Computed values

| Formula | Space group | Theory | Cell volume per atom [A^3/atom] | measured |
|---|---|---|---|---|
| TiW2MoCo8 | P3m1 | EAM (force field) | 12.9 | - |
| Li3SbS4 | I4/mmm | SevenNet-l3i5 (machine-learned potential) | 18.0 | - |
| YCu2BiO2Se2 | Cmm2 | MACE-MPA-0 (machine-learned potential) | 17.4 | - |
| gallium arsenate (GaAsO4) | P21/c | DFT-PBEsol | 9.6 | GaAsO4 (P3121): volume 13.61 Å³/atom (173 K, diffraction) |